Task: estimate the r2SCAN result for calcium-site strontium (8-fold site) in monoclinic Ca₃Ir₂Si₄ [C2/m] (substitution level 1/9).
Answer: density of states within about 0.4 eV of the Fermi level 0.389 states/eV per atom

Q: What does MS-PBEl give for molybdenum-site tungsten (site 1 of 2) in monoclinic C₇Mo₂NbTa₄ [Cm] (substitution level 1/6) (remark: doubtful: it includes the strain energy of another functional's geometry)?
A: The substitution energy is 0.2 eV.

Q: What does r2SCAN+rVV10 give for orthorhombic NiSiW [Pnma] (remark: doubtful: it includes the strain energy of another functional's geometry)?
A: The energy of formation is -0.4 eV per atom.

Q: What does r2SCAN give for the (001) face of tetragonal Ni₈W [I4/mmm] (3.5 Å slab)?
A: The surface energy is 2.7 J/m².

Q: What does r2SCAN give for neutral antisite rhodium on the tantalum sublattice (next to 2 Rh and 12 Ta) in orthorhombic RhTa₅ [Cmmm] (36-site supercell)?
A: The density of states within about 0.4 eV of the Fermi level is 0.753 states/eV per atom.

Q: What does PBEsol give for a neutral oxygen vacancy in triclinic GaOPS₃ [P1] (pure-element reservoirs, 36-atom supercell)?
A: The defect formation energy is 3.6 eV.

Task: estimate the AM05 result for hexagonal Bi₂GaHf₃Zr₃ [P6̄2m].
Answer: volume 22 Å³ per atom

Task: estimate the HSE06 result for the (100) face of tetragonal CdHg₄S₂Se₃ [I4̄m2] (6.4 Å slab).
Answer: calculated smallest direct gap 1.479 eV

Task: estimate the HSEsol result for BaBi2O6 [Fddd].
Answer: calculated band gap 2.6 eV
In experiments on BaBi2O6 (P-31m), the band gap is 2.6 eV (powder, 295 K, diffuse reflectance).

Q: What does PBEsol+DMFT give for cubic Mo₁₂PbSn₃ [Fm3̄]?
A: The calculated band gap is 0.0 eV.

Task: estimate the r2SCAN+D3(BJ) result for monoclinic Pt₂S₂Se₄Ta [Cm].
Answer: volume 21 Å³ per atom

Q: What does PBEsol give for the (11-20) surface of RbMnVBr6 [P312] (10.0 Å film)?
A: The density of states within about 0.2 eV of the Fermi level is 0.570 states/eV per atom, the spin polarisation near the Fermi level is 100 % and the largest spin moment on one atom is 4.470 μB.